Calculations on substitutional In on the Si site (In_{Si}) in monoclinic ZrSi2O6 (C2/c) (1/8 substitution) with GGA-PBEsol yield a calculated largest E_g near the Fermi energy of 4.667 eV and a calculated HOMO-LUMO gap of 0.021 eV. With r²SCAN, we obtain for substitutional Se on the S site (Se_{S}) in trigonal Cd5MgSTe5 (P3m1) (1/4 substitution) a calculated largest E_g near the Fermi energy of 1.270 eV and a calculated HOMO-LUMO gap of 1.270 eV. With HSE, we obtain for tetragonal AlCuTe2 (I-42d) a calculated largest E_g near the Fermi energy of 2.281 eV and a calculated HOMO-LUMO gap of 2.281 eV. Measurements on AlCuTe2 (I-42d) find a band gap of 2.06 eV. With r2SCAN+D3(BJ)-ATM, we obtain for trigonal LuY2La3O9 (P3m1) a calculated largest E_g near the Fermi energy of 4.091 eV and a calculated HOMO-LUMO gap of 4.091 eV. Calculations on substitutional Sn on the Si site (Sn_{Si}) (site 4 of 4) in monoclinic Ca3Sr5Si4 (Pm) (1/8 substitution) with HSE12+SOC yield a calculated largest E_g near the Fermi energy of 0.954 eV and a calculated HOMO-LUMO gap of 0.954 eV. Calculations on Mn substituting for In in InGeI3 (Cmcm) (1 in 6) with HSEsol yield a calculated largest E_g near the Fermi energy of 1.868 eV, a total spin moment m_s of the cell of 4 Bohr magnetons and a maximum spin magnetic moment on a single atom of 4.496 Bohr magnetons. With HSE, we obtain for a neutral As vacancy (V_{As}) in tetragonal In2CuAsTe2 (I-4m2) (30 atoms/cell) a calculated largest E_g near the Fermi energy of 0.547 eV and a calculated HOMO-LUMO gap of 0.000 eV. With CAM-B3LYP, we obtain for substitutional Ti on the Cd site (Ti_{Cd}) in wurtzite CdS (P6_3mc) (with 5.56% titanium) (remark: doubtful) a calculated largest E_g near the Fermi energy of 3.476 eV, a calculated HOMO-LUMO gap of 3.476 eV and a total spin moment m_s of the cell of 2 Bohr magnetons. In the lab, undoped CdS (wurtzite, P63mc) shows a band gap of 2.42 eV (at Γ). With HSE, we obtain for a neutral La interstitial in La2Se2HF (P-6m2) (24-atom cell) a calculated largest E_g near the Fermi energy of 2.500 eV and a calculated HOMO-LUMO gap of 0.000 eV. With HSE, we obtain for substitutional P on the Sb site (P_{Sb}) (next to 1 Al and 3 In) in monoclinic AlInAsSb (Pm) (1/6 substitution) a calculated largest E_g near the Fermi energy of 1.106 eV and a calculated HOMO-LUMO gap of 1.106 eV. With r2SCAN+D4, we obtain for substitutional Se on the P site (Se_{P}) (site 2 of 2) in triclinic Ga2NP (P1) (1/8 substitution) a calculated largest E_g near the Fermi energy of 0.641 eV and a calculated HOMO-LUMO gap of 0.000 eV. With TM, we obtain for chalcopyrite CuAlSe2 (I-42d) a calculated largest E_g near the Fermi energy of 1.218 eV and a calculated HOMO-LUMO gap of 1.218 eV. In the lab, CuAlSe2 (I-42d) shows a band gap of 2.71 eV (chalcopyrite). Calculations on neutral interstitial Cl (Cl_{i}) in rhombohedral LuNa3Cl6 (R-3) (30 atoms/cell) with vdW-DF-C09 (remark: doubtful: the cells may differ in a second way, such as a distortion that only some of them made, so their differences needn't come from the stated change) yield a calculated largest E_g near the Fermi energy of 3.995 eV and a calculated HOMO-LUMO gap of 0.642 eV. Calculations on triclinic CaGe2O5 with r2SCAN+D3(BJ)-ATM yield a calculated largest E_g near the Fermi energy of 3.534 eV and a calculated HOMO-LUMO gap of 3.534 eV. Calculations on rhombohedral Hg2NaRbBr6 (R-3) with HSE yield a calculated largest E_g near the Fermi energy of 3.322 eV and a calculated HOMO-LUMO gap of 3.322 eV. With HSE, we obtain for a neutral Zn vacancy (site 1 of 3) in Zn6S5Se (P31m) (36-atom cell) a calculated largest E_g near the Fermi energy of 3.217 eV and a calculated HOMO-LUMO gap of 0.000 eV.